Computed values

monoclinic Al3AsP2 in Cc by DFT (PBEsol) -> mean atomic volume 21.2 Å³ per atom
hexagonal zirconium monoxide in P-62m by DFT (r2SCAN) -> mean atomic volume 12.9 Å³ per atom [measured: ZrO (Fm-3m): volume 12.33 Å³/atom (diffraction)]
rhombohedral CoPd3Ni3 in R3m by DFT (PBEsol) -> mean atomic volume 12.4 Å³ per atom
tetragonal CaMgLa4Zn6 in I4/mmm by HSE03 -> mean atomic volume 25.5 Å³ per atom
orthorhombic In4B4P2Sb5As in Fmm2 by DFT (r2SCAN) -> mean atomic volume 23.1 Å³ per atom
monoclinic Mg3CrN4 in C2/m by DFT (r2SCAN) -> mean atomic volume 11.6 Å³ per atom
orthorhombic Ba2MnSi3 in Fmmm by hybrid DFT (HSE06) -> mean atomic volume 26.9 Å³ per atom
triclinic BaSb in P-1 by DFT (r2SCAN) -> mean atomic volume 40.3 Å³ per atom